First-principles data

According to LDA, TiW2HfSi4 in Pmm2 (+1.2% biaxial strain in the (001) plane) has a theoretical band gap E_g of 0.0 eV.
At the HSE06@PBE level, Li2TaNbO6 in C2, No. 5 (+0.75% biaxial strain in the (001) plane) shows a theoretical band gap E_g of 5.8 eV.
At the PBEsol level, HfAgGa2 in P4/mmm, No. 123 (-3% biaxial strain in the (001) plane) shows a theoretical band gap E_g of 0.0 eV.
Measurements on unstrained Ba2ZrTiO6 (alloy, Pm-3m) find a band gap of 3.3 eV (diffuse reflectance). At the LDA level, Ba2ZrTiO6 in Amm2 (+1% uniaxial strain along [100], other dimensions held) shows a theoretical band gap E_g of 2.7 eV.
According to GW (G0W0@PBE), HfSnS2Se2 in P3m1 (-2.25% uniaxial strain along [11-20]) has a theoretical band gap E_g of 1.2 eV.
According to HSE06, Pb2F2ClBr in P4mm, No. 99 (+3% uniaxial strain along [100], other dimensions held) has a theoretical band gap E_g of 4.0 eV.
At the HSE06@PBE level, Al2PAs in P-4m2 shows a theoretical band gap E_g of 1.9 eV.
According to PBE, CdZnSn2O6 in R3, No. 146 (+3.6% shear strain between [0001] and [11-20]) has a theoretical band gap E_g of 1.1 eV.